Calculations on Sc$_{4}$YN$_{5}$ (I4/mmm) (+0.5% uniaxial strain along [001]) with PBE yield a density of states within about 0.2 eV of the Fermi level of 0.023 states/eV per atom, an energy relative to the unstrained cell of 0.304 meV/atom and a uniaxial stress, positive in tension of 1.544 GPa.

With MACE-MPA-0+D3(BJ) (machine-learned potential), we obtain for rock-salt BaO (Fm-3m) a shear modulus (Hill average) of 36.16 GPa, a Young's modulus (Hill average) of 92.26 GPa, an elastic constant C11 of 127.4 GPa, an elastic constant C12 of 39.20 GPa, an elastic constant C44 of 31.65 GPa and a Poisson's ratio (Hill average) of 0.276. When it is measured, the shear modulus is 35.4 GPa, the C11 is 126.14 GPa (rock salt, 298 K), the C12 is 49 GPa, the C44 is 35.5 GPa (single crystal, 293 K, ultrasonic) and the Poisson's ratio is 0.282 (rock salt, 280 K, adiabatic, Hill average of single-crystal constants, ultrasonic pulse).

With PBEsol, we obtain for B1-MoN a density of 9.234 g/cm³, a mean distance to the nearest neighbour of 2.146 Å, a lattice constant a of 4.293 Å and a shortest distance from Mo to another atom of 2.146 Å. Experimentally, MoN (B1 (NaCl type), Fm-3m) has a = 4.213 Å (film, epitaxial, stoichiometric, reactive dc sputtered). Experimentally, MoN (hexagonal) has a density of 9.18 g/cm³ (theoretical density).

With MS2, we obtain for LaMg (Pm-3m) (on the lattice of LaHg) a density of states within about 0.2 eV of the Fermi level of 0.919 states/eV per atom and a mean Fermi velocity of 3.994 10⁵ m/s.

Calculations on MnAl$_{3}$ (Pm$\bar{3}$m) with LDA (VWN) yield a magnetic moment of 0.47 μB/atom.

Calculations on B1 LiCl with PBE0 yield a computed smallest direct gap of 8.549 eV. As measured, LiCl (Fm-3m) has a band gap of 9.5 eV (NaCl structure, approximate value).

Calculations on TaW (P4/mmm) with PBEsol yield a density of 17.89 g/cm³, a mean distance to the nearest neighbour of 2.693 Å, a lattice constant a of 2.693 Å, a lattice constant c of 4.668 Å and a mean distance from the Ta site to its 12 nearest neighbours of 2.906 Å.

With LDA, we obtain for Ga$_{3}$AlP$_{3}$Sb (Amm2) a formation energy of -0.32 eV/atom.

With PBEsol, we obtain for LiSr3IrO6 (R-3c) (+0.5% biaxial strain in the (0001) plane) a magnetic moment of 0.18 μB/atom.

With RPBE, we obtain for Al$_{2}$B$_{2}$N$_{3}$P (Cm) (remark: doubtful) a hole mass (harmonic mean over directions) of 0.463 m_e.

With PBEsol, we obtain for Ti2W3 (C2/m) a lattice constant a of 13.02 Å, a lattice constant b of 4.425 Å, a lattice constant c of 2.743 Å, a density of 13.76 g/cm³, a mean distance to the nearest neighbour of 2.687 Å and a β of the conventional cell of 98.76 °.

Calculations on In$_{4}$Te$_{2}$SeS (P3m1) (-3% biaxial strain in the (0001) plane) with LDA yield a volume of 29.4 Å³/atom.

With revPBE, we obtain for hcp Ni (P6$_{3}$/mmc) (remark: without LO-TO splitting) a highest zone-center phonon of 274 cm-1.

Calculations on SrPbTi$_{2}$O$_{6}$ (P4mm) with SevenNet-l3i5+D3(BJ) (machine-learned potential) (remark: doubtful: the cell is unstable against strain in DFT) yield an elastic constant C44 of 27.96 GPa, a Poisson's ratio (Hill average) of 0.320, a longitudinal speed of sound in a polycrystal of 5.376 km/s, a transverse speed of sound in a polycrystal of 2.767 km/s and an elastic Debye temperature of 399.5 K.

Calculations on a freestanding sheet of SnHgTeSe (-0.75% uniaxial strain in its plane, at right angles to a shortest lattice vector) with PBE yield a computed band gap of 0.00 eV.

Calculations on Re$_{3}$Mn$_{3}$In$_{2}$C$_{2}$ (P$\bar{4}$m2) (-4.5% biaxial strain in the (001) plane) with SCAN (remark: not the ground state) yield a density of states within about 0.2 eV of the Fermi level of 0.639 states/eV per atom, a spin polarisation near the Fermi level of -23.01 % and a largest spin moment on one atom of 3.139 μB.

With r2SCAN, we obtain for InBN$_{2}$ (P$\bar{6}$m2) (remark: doubtful: it includes the strain energy of another functional's geometry) a formation energy of 1.10 eV/atom.

With PBE, we obtain for SnGeSb$_{2}$Te$_{5}$ (Cm) (-1% uniaxial strain along [001]) an energy relative to the unstrained cell of 0.516 meV/atom and a uniaxial stress, positive in tension of -0.405 GPa.

Calculations on Ga$_{3}$AlO$_{6}$ (Cm) (+0.75% uniaxial strain along [001]) with SevenNet-0 (machine-learned potential) yield an energy relative to the unstrained cell of 0.380 meV/atom and a uniaxial stress, positive in tension of 1.541 GPa.

Calculations on Si$_{2}$GeSn (P3m1) (+1.5% uniaxial strain along [0001]) with PBEsol yield a density of states within about 0.2 eV of the Fermi level of 0.103 states/eV per atom.

Calculations on NiNbPAs (Pnma) with PBE yield a volume of 14.8 Å³/atom.

Calculations on Ga$_{3}$AlPAs$_{3}$ (Cm) (+2.4% biaxial strain in the (010) plane) with GW (G0W0@PBE) yield a computed smallest direct gap of 1.383 eV.

With PBEsol, we obtain for CoPdNi$_{2}$Ge$_{4}$ (Pm) (-0.75% uniaxial strain along [100]) a density of states within about 0.2 eV of the Fermi level of 0.318 states/eV per atom, an energy relative to the unstrained cell of 0.300 meV/atom and a uniaxial stress, positive in tension of -0.723 GPa.

Calculations on Au$_{2}$Cu$_{2}$InBi (I4mm) with revTPSS yield a computed band gap of 0.00 eV.

Calculations on NaLiNb$_{2}$O$_{6}$ (R3) with HSE03 yield a computed smallest direct gap of 4.409 eV.

With PBE, we obtain for LuCo$_{2}$GeSi (I4mm) a volume of 14.8 Å³/atom.

Calculations on In2O3 (Pnma) with PBEsol yield a volume of 11.9 Å³/atom. Experiment gives In2O3 (R-3c) a volume of 12.61 Å³/atom (diffraction).

Calculations on Li4Au2SnPb (R3m) with PBE yield a density of 8.530 g/cm³, a mean distance to the nearest neighbour of 2.814 Å, a lattice constant a of 4.678 Å, a lattice constant c of 23.04 Å and a mean distance from the Sn site to its 8 nearest neighbours of 2.844 Å.

Calculations on CrFe$_{3}$ (R$\bar{3}$m) with PBE (remark: not the ground state) yield a formation energy of 0.16 eV/atom.

Calculations on In$_{2}$GaAlSe$_{6}$ (Cm) with SevenNet-0 (machine-learned potential) yield a shear modulus (Hill average) of 14.38 GPa, a Young's modulus (Hill average) of 38.82 GPa, a Poisson's ratio (Hill average) of 0.350, a longitudinal speed of sound in a polycrystal of 3.447 km/s, a transverse speed of sound in a polycrystal of 1.655 km/s and an elastic Debye temperature of 188.7 K.

With HSE06@PBE, we obtain for HfF$_{2}$I$_{2}$ (Cmmm) a computed band gap of 2.73 eV.

With PBE, we obtain for Sn$_{5}$CdO$_{6}$ (Cm) (remark: doubtful) a hole mass (harmonic mean over directions) of 1.430 m_e.